[hybrid DFT (HSE06)] CoBO3 (R-3c): K_HSE06 = 249 GPa, G_HSE06 = 168 GPa, Young's modulus calculated with HSE06 = 411 GPa
[r²SCAN+D3] LiSrBi (Pnma): atomic volume = 28.3 A^3/atom
[DFT (r2SCAN)] CrTh2VS6 (P21/c): atomic volume = 20.6 A^3/atom
[hybrid DFT (HSE06)] LaI3 (Cmcm): computed smallest direct gap = 2.89 eV, computed energy gap including spin-orbit interaction = 2.38 eV [experimental value: band gap = 3.3 eV]
[hybrid DFT (HSE06)] Cs2RbTaS4 (P21/c): heat of formation = -1.43 eV atom⁻¹
[DFT-PBEsol] CaCu4MgO8 (I-4): heat of formation = -1.26 eV atom⁻¹
[r²SCAN+U] K2CuMnF6 (Cmmm): atomic volume = 13.8 A^3/atom
[DFT (r2SCAN)] La3Y2Pb3 (P63/mcm): computed electronic band gap = 0.00 eV
[hybrid DFT (HSE06)] Suzuki phase Li6MgF8: computed smallest direct gap = 10.96 eV
[DFT (r2SCAN)] ReIr (P4/mmm): atomic volume = 14.3 A^3/atom
[DFT (r2SCAN)] TaCo2 (Fd-3m), no spin: modulus of rigidity (G) = 139 GPa, modulus of elasticity = 357 GPa
[DFT (r2SCAN)] tetragonal spinel MnV2O4 (I41/amd): ρ = 4.82 g/cm^3, formation energy ΔEcp relative to the most competing phases = -48 meV/atom, E_coh = 5.90 eV atom⁻¹ [experimental value: MnV2O4 (cubic spinel, Fd-3m): density = 4.76 g/cm³ (pycnometry)]
[r²SCAN+U] LiNiCr(BO3)2 (R3): max. atomic moment = 2.43 μB, magnetisation μ0M = 0.12 T, magnetic energy difference ΔE = E_other − EFM (lowest-energy other order) = -17.9 meV per magnetic atom
[r²SCAN+D4] Al(OH)3 (Cc): ρ = 2.78 g/cm^3, formation energy ΔEcp relative to the most competing phases = 25 meV/atom [experimental value: Al(OH)3 (bayerite (β), monoclinic, P21/c): density = 2.53 g/cm³]
[r²SCAN+U+rVV10] LiAgMnBr4 (P2/m): heat of formation = -1.15 eV atom⁻¹
[DFT-PBE] NaVCl3 (Pnnm): ρ = 2.38 g/cm^3, formation energy ΔEcp relative to the most competing phases = 77 meV/atom, E_coh = 3.55 eV atom⁻¹
[DFT (r2SCAN)] CaIr3Sn4 (P4/mmm), no spin: ρ = 10.49 g/cm^3, E_coh = 4.92 eV atom⁻¹, density of states at the Fermi level = 0.49 per eV per atom
[r²SCAN linear response, Monte Carlo] LiFeSe2 (I-42d): linear-response Néel temperature TN = 849 K
[HSEsol] CsTlCa2Br6 (Fm-3m): atomic volume = 35.5 A^3/atom
[r²SCAN+U] CrSnSbO6 (P42nm): magnetic moment per atom = 0.00 μB/atom
[hybrid DFT (HSE06)] BiHgSe2Br (C2/m): computed electronic band gap = 1.00 eV
[DFT-PBE] W2Os (I4/mcm): ρ = 18.86 g/cm^3, formation energy ΔEcp relative to the most competing phases = 289 meV/atom, E_coh = 8.14 eV atom⁻¹, density of states at the Fermi level = 1.00 per eV per atom
[DFT-PBE] AgBrCl4 (C2221): heat of formation = -0.17 eV atom⁻¹
[r²SCAN+rVV10] NH4VHCl2 (Cmcm): max. atomic moment = 1.80 μB, magnetisation μ0M = 0.00 T, magnetic energy difference ΔE = E_other − EFM (lowest-energy other order) = -266.8 meV per magnetic atom
[DFT-PBE] Cs2SnI6 (Fm-3m): magnetic moment per atom = 0.00 μB/atom
[r²SCANh] ScP (F-43m): magnetic moment per atom = 0.00 μB/atom
[DFT (r2SCAN)] K2Ca8O9 (R-3m): computed electronic band gap = 0.00 eV
[DFT (r2SCAN)] LiTaOsSn (F-43m): ρ = 13.07 g/cm^3, E_coh = 5.57 eV atom⁻¹
[PBE+U] CsMn2F6 (Imma): atomic volume = 17.6 A^3/atom
[DFT (r2SCAN)] SrCr2O7 (P42/nmc): computed electronic band gap = 2.79 eV
[DFT-PBE] Hf2OF6 (I4/mmm): magnetic moment per atom = 0.00 μB/atom
[DFT (r2SCAN)] Ti3ZnAl6 (Cmmm): bulk modulus = 117 GPa